Dy4NiAl (F-43m) / r2SCAN meta-GGA / volume 24.5 Å³ per atom
V2O3 (Ibca) / r2SCAN+U / calculated band gap 0.92 eV [experiment: V2O3 (monoclinic, antiferromagnetic insulator, C2/c): band gap = 0.75 eV (single crystal, optical conductivity)]
(100)-oriented Ti4O3N surface (Pm-3m) / r2SCAN meta-GGA / surface energy 1.06 J/m²
Sc2Mo (P4/nmm) / r2SCAN meta-GGA / bulk modulus 81 GPa
delafossite CuInO2 (R-3m) / r2SCAN+rVV10 / bulk modulus 144 GPa
(105)-oriented Co5SiB2 surface (I4/mcm) / r2SCAN meta-GGA / surface energy 2.55 J/m²
Hf2ZrNi4Si4 (Immm) / r2SCAN+DMFT at 600 K with a fixed double counting, paramagnetic / paramagnet's gap by DMFT 0.0 eV / mass enhancement by DMFT 1.13 / electronic heat capacity coefficient γ by DMFT, per formula unit 4.1 mJ/(mol K²) / largest instantaneous local moment along one axis by DMFT 0.98 μB / paramagnet's largest lasting local moment along one axis by DMFT 0.05 μB
Na4FeAl3O8 (P1) / HSE06 hybrid DFT / calculated band gap 4.88 eV
SrMg2N2 (P-3m1), (20-21) surface / r2SCAN meta-GGA / surface energy 1.05 J/m²
C14 MgCo2 (P63/mmc) / r2SCAN+DMFT at 600 K with a fixed double counting, paramagnetic / paramagnet's gap by DMFT 0.0 eV / largest instantaneous local moment along one axis by DMFT 1.44 μB / paramagnet's largest lasting local moment along one axis by DMFT 0.42 μB
Bi3InSe6 (R3m) / HSE06 hybrid DFT / calculated least direct gap 0.97 eV
V5Cr4Ru (R-3m) / r2SCAN meta-GGA / bulk modulus 151 GPa
Cu2MgSiSeS3 (Cm) / HSEsol / calculated band gap 2.71 eV
CaSc2O4 (Pnma) / r2SCAN meta-GGA / formation energy -3.69 eV per atom
AgPbF6 (P-1) / r2SCAN meta-GGA / net magnetic moment 0.00 μB per atom
(20-1)-oriented Mn3Pd7 surface (C2/m) / r2SCAN meta-GGA / surface energy 1.78 J/m²
BaSrNiWO6 (F-43m) / r2SCAN+U / formation energy -2.61 eV per atom
Sr2SnS4 (Ama2) / G₀W₀@r2SCAN, before the exciton / calculated band gap by G0W0, before the exciton 4.21 eV
Hf3GaN (Pm-3m) / r2SCAN meta-GGA / bulk modulus 163 GPa
LaRhPt3B (P6/mmm) / r2SCAN meta-GGA (remark: the magnetic order is undecided) / largest atomic moment 0.15 μB / magnetisation 0.02 T / size of the spin polarisation at Fermi level 27 % / lead of parallel spins over the best other order 1 meV per magnetic atom
CClF3 (Cmc21) / r2SCAN+D4 / calculated band gap 7.24 eV
PdInSb (F-43m) / r2SCAN+rVV10 / volume 22.3 Å³ per atom
La2Rh5B4 (Fmmm), (010) surface / r2SCAN meta-GGA / surface energy 1.59 J/m²
Sr3(BO3)P (P63/mmc) / r2SCAN meta-GGA / bulk modulus 61 GPa
Li2MgSnSe4 (I-4) / DD-RSH-CAM with spin-orbit coupling / calculated excess of the least direct gap over the band gap by DD-RSH-CAM 0.00 eV
galena (PbS) (Fm-3m) / r2SCAN meta-GGA / volume 26.6 Å³ per atom [experiment: volume = 25.91 Å³/atom (150 K, diffraction)]
Si2Te (Cmcm) / r2SCAN+rVV10 / volume 25.9 Å³ per atom
Li6Si2O7 (P-421m) / r2SCAN meta-GGA / volume 9.5 Å³ per atom [experiment: volume = 9.68 Å³/atom (diffraction)]
Hg2CdS3 (Cc) / HSE06 hybrid DFT / calculated least direct gap 0.95 eV
BaGdZn2Ge2 (P63/mmc) / r2SCAN, quasi-harmonic to first order / mean linear thermal expansion at 300 K by r2SCAN 12.7 10⁻⁶/K / mean linear thermal expansion from 300 to 1000 K by r2SCAN 13.0 10⁻⁶/K / mean Grüneisen parameter at 300 K by r2SCAN 1.38 / thermal pressure coefficient at 300 K by r2SCAN 2.30 MPa/K
Ti2Pd3 (Cmcm) / r2SCAN meta-GGA / net magnetic moment 0.00 μB per atom
GaGe2Sb (I-42d), (114) surface / r2SCAN+rVV10 / surface energy 0.86 J/m²